1. CoPt3 (Pm-3m): r2SCAN+rVV10 rigidity modulus μ of the isotropic aggregate 102 GPa, tensile modulus (isotropic) 270 GPa, Poisson coefficient ν in the isotropic approximation 0.323, elastic modulus C11 355 GPa, elastic modulus C12 205 GPa, elastic modulus C13 205 GPa [experiment: C11 = 297 GPa (L12 ordered (Cu3Au type), single crystal, 300 K, inelastic neutron scattering)]
2. AuBe5-type Ni5Zr (F-43m): r2SCANh unit-cell parameter a 6.651 Å [experiment: a = 6.707 Å (AuBe5 type, powder)]